crystal	space group	method	remark	result	experiment
tetragonal CaIn5Sn2	I4/mmm	isotropic Eliashberg theory in PBEsol	-	isotropic Eliashberg Tc 4.5 K	-
tetragonal LaZnPO	P4/nmm	Boltzmann equation in PBEsol	-	isotropic average of κph at room temperature from the Peierls-Boltzmann equation at the PBEsol level 8.24 W m-1 K-1	-
ZrNF	R-3m	r²SCAN+rVV10	-	incompressibility 193 GPa	-
trigonal Li2Au3Sn	P-3m1	isotropic Eliashberg theory in r²SCAN	-	isotropic Eliashberg Tc 1.6 K	-
cubic K3NbS4	I-43m	hybrid DFT (HSE06)	-	calculated bandgap 3.1 eV	-
hexagonal Ti2AlB2	P-6m2	phonons alone in PBEsol, at 300 K	-	electron mean free path at room temperature 12.6 nm	-
hexagonal Li6ZnTe4	P6_3mc	r²SCAN+rVV10	-	total magnetic moment per atom 0.0 μ_B/atom	-
trigonal K3Pb2Sn4H3	P31m	r²SCAN+rVV10	-	formation energy per atom -0.2 eV atom⁻¹	-
triclinic BaAl2TeI6	P1	r²SCAN+rVV10	-	calculated direct gap Eg^dir 3.28 eV	-
rhombohedral BiInTe3	R3m	r²SCAN, of the electrons alone, at long wavelengths	-	birefringence magnitude 0.377; index of refraction 4.404	-
monoclinic Cd2Mn3O8	C2/m	r²SCAN+U, averaged at 300 K	-	average hole effective mass 3.37 m₀	-
cubic Ca2MgCd	Fm-3m	DFT (r2SCAN)	-	total magnetic moment per atom 0.0 μ_B/atom	-
tetragonal Li4ZnGaAl2	P-4m2	DFT (PBEsol)	-	line resistivity at 8 nm linewidth and 300 K (square cross-section) 24.8 μΩ-cm	-
tetragonal ScBrF2	P4/mmm	DFT (r2SCAN)	-	formation energy per atom -3.4 eV atom⁻¹	-
trigonal CuGeI2	P-3m1	hybrid DFT (HSE06)	-	calculated direct gap Eg^dir 0.17 eV	-
tetragonal BaCd2As2	I4/mmm	DFT (r2SCAN)	-	calculated bandgap 0.3 eV	BaCd2As2 (P-3m1): band gap = 0.73 eV (powder, photoluminescence)
BaPtS2	Cmcm	hybrid DFT (HSE06)	-	calculated bandgap 0.9 eV	-
tetragonal CeRhGeN	P4/nmm	DFT (r2SCAN)	-	density ρ 7.94 g/cm³; ΔE vs. competing phases -43 meV/atom; E_coh per atom 5.69 eV atom⁻¹; D(EF) 0.32 per eV per atom	-
Cs2Au	Fm-3m	DFT (r2SCAN)	-	total magnetic moment per atom 0.2 μ_B/atom	-
CuRhO2	P63/mmc	an optimally tuned hybrid (PBE-based, with a spin-orbit correction)	-	offset of the lowest direct gap above the band gap, calculated with the optimally tuned hybrid 0.72 eV	-
rhombohedral LiPaN2	R-3m	r²SCAN with spin-orbit coupling	-	Eg (r2SCAN+SOC) 1.91 eV	-
trigonal Cs2AgBiCl6	P-3m1	hybrid DFT (HSE06)	-	calculated bandgap 4.2 eV	Cs2AgBiCl6 (cubic double perovskite, Fm-3m): band gap = 2.77 eV (powder, optical absorption)
CaMo6S8	R-3	r²SCAN, from the optical spectrum	-	ħω_p (Drude) 1.58 eV	-
trigonal Sr2H2Te	P-3m1	DFT (r2SCAN)	-	calculated direct gap Eg^dir 2.40 eV	-
tetragonal MoGeSi	P4/nmm	DFT (r2SCAN)	-	electron-phonon resistivity at 300 K 15 μΩ-cm	-
cubic LiBa2TcO6	Fm-3m	r²SCAN, of the electrons alone	-	index of refraction 2.216; birefringence magnitude 0.000	-
rhombohedral Sc(H2PO2)3	R-3	DFT (r2SCAN)	-	volume per atom 12 Å³/atom	-
triclinic Tm2Cd6Zn	P-1	DFT (r2SCAN)	4f moments left out	total magnetic moment per atom 0.0 μ_B/atom	-
rhombohedral CaThAs2	R-3m	hybrid DFT (HSE06)	-	formation energy per atom -1.5 eV atom⁻¹	-
rhombohedral Ba3V2O8	R-3m	DFT (r2SCAN)	-	density ρ 5.16 g/cm³; ΔE vs. competing phases -141 meV/atom; E_coh per atom 6.08 eV atom⁻¹	density = 5.14 g/cm³
monoclinic CdSb2S3I2	C2/m	hybrid DFT (HSE06)	-	calculated direct gap Eg^dir 1.90 eV	-
rhombohedral Tl4(OH)Cl3	R3	DFT (r2SCAN)	-	optical dielectric constant calculated with r2SCAN 4.53	-